{"compound": "pyrite cobalt disulphide", "method": "BEEF-vdW", "spin magnetic moment of Co [μB]": 0.96, "measured": "ordered moment 0.9 μB (pyrite, for Co, 2 K)"}
{"compound": "Heusler Co₂TiAl", "space_group": "Fm-3m, #225", "method": "r²SCAN+D4", "spin magnetic moment of Co [μB]": 1.09, "measured": "ordered moment 0.35 μB (for Co)"}
{"compound": "CdCl2-type cobalt dichloride", "method": "HSE", "spin magnetic moment of Co [μB]": 2.69, "measured": "ordered moment 3.1 μB (rhombohedral, for Co, neutron diffraction)"}
{"compound": "hcp Co", "space_group": "P63/mmc", "method": "PBE+D3", "spin magnetic moment of Co [μB]": 1.66, "measured": "ordered moment 1.71 μB (powder, for Co)"}
{"compound": "Co2MnGe", "space_group": "Fm-3m", "method": "LAK", "spin magnetic moment of Co [μB]": 1.17, "spin magnetic moment of Mn [μB]": 3.34, "measured": "ordered moment 0.93 μB (for Co, XMCD), ordered moment 3.25 μB (for Mn, XMCD)"}
{"compound": "L21 Co₂FeGe", "method": "OFR2", "spin magnetic moment of Co [μB]": 1.47, "spin magnetic moment of Fe [μB]": 2.96, "measured": "ordered moment 2.56 μB (for Fe, 5 K, powder neutron diffraction)"}
{"compound": "Co3Sn2S2", "space_group": "R-3m", "method": "vdW-DF2", "spin magnetic moment of Co [μB]": 0.38, "measured": "ordered moment 0.32 μB (rhombohedral shandite-type, kagome Co layers, single crystal, for Co, 2 K, bulk magnetization)"}
{"compound": "Heusler Co₂TiSi", "method": "r²SCAN", "spin magnetic moment of Co [μB]": 1.17, "spin magnetic moment of Ti [μB]": 0.13}
{"compound": "B20 cobalt monosilicide", "space_group": "P2₁3, #198", "method": "HSEsol", "spin magnetic moment of Co [μB]": 0.00}
{"compound": "Heusler Co₂FeSi", "method": "revTPSS", "spin magnetic moment of Co [μB]": 1.40, "spin magnetic moment of Fe [μB]": 2.83, "measured": "ordered moment 1.2 μB (L2_1 full Heusler, for Co, 300 K, XMCD at L2), ordered moment 2.6 μB (L2_1 full Heusler, for Fe, 300 K, XMCD at L2)"}
{"compound": "double perovskite Ba₂CoWO₆", "method": "PBE+U", "spin magnetic moment of Co [μB]": 2.61, "measured": "ordered moment 2 μB (cubic double perovskite, rock-salt ordered, powder, for Co, 2 K, neutron diffraction)"}
{"compound": "brownmillerite Sr₂Co₂O₅", "space_group": "Ima2, #46", "method": "BEEF-vdW", "spin magnetic moment of Co [μB]": 2.51, "spin magnetic moment of O [μB]": 0.35, "measured": "ordered moment 3.12 μB (for Co, give or take 0.13, the larger of two, on the octahedral site, at 10 K, by neutron diffraction, on a powder)"}
{"compound": "cubic tricobalt tetraoxide", "method": "r²SCAN+D4", "spin magnetic moment of Co [μB]": 2.33, "measured": "ordered moment 3.25 μB (for Co, 4.2 K, Co2+ site)"}
{"compound": "beta-cobalt monoaluminide", "method": "revPBE+D3", "spin magnetic moment of Co [μB]": 0.00}
{"compound": "LuCoC₂", "space_group": "Amm2, #38", "method": "r²SCAN+D4", "spin magnetic moment of Co [μB]": 0.00}
{"compound": "perovskite KCoF3", "space_group": "Pm-3m", "method": "vdW-DF-cx", "spin magnetic moment of Co [μB]": 2.46, "measured": "ordered moment 3.3 μB (perovskite, for Co)"}
{"compound": "trirutile cobalt(II) tantalate", "method": "HSE06+D3", "remark": "D3 may have made this false", "spin magnetic moment of Co [μB]": 2.63}
{"compound": "spinel cobalt(II,III) sulfide", "method": "vdW-DF2", "spin magnetic moment of Co [μB]": 1.66}
{"compound": "ilmenite-type cobalt metatitanate", "method": "r²SCAN+U", "spin magnetic moment of Co [μB]": 2.59, "measured": "ordered moment 3.08 μB (for Co, at 1.5 K, by neutron diffraction, on a powder)"}
{"compound": "Na₇Co₂O₆", "space_group": "C2/c, #15", "method": "MS2", "spin magnetic moment of Co [μB]": 2.43, "spin magnetic moment of O [μB]": 0.24}
{"compound": "orthorhombic cobalt monophosphide", "method": "r²SCAN", "spin magnetic moment of Co [μB]": 0.31}
{"compound": "cobalt thiophosphate", "space_group": "C2/m, #12", "method": "GGA-PBEsol", "spin magnetic moment of Co [μB]": 0.00, "measured": "ordered moment 3.5 μB (monoclinic layered, single crystal, for Co, 10 K, single-crystal neutron diffraction)"}
{"compound": "CdI2-type cobalt dibromide", "method": "revTPSS", "remark": "it relaxed far from the starting structure", "spin magnetic moment of Co [μB]": 2.53, "measured": "ordered moment 2.8 μB (for Co, neutron diffraction)"}
{"compound": "corundum-type Co₄Nb₂O₉", "method": "r²SCAN", "spin magnetic moment of Co [μB]": 2.54, "measured": "ordered moment 3 μB (for Co, 4.2 K)"}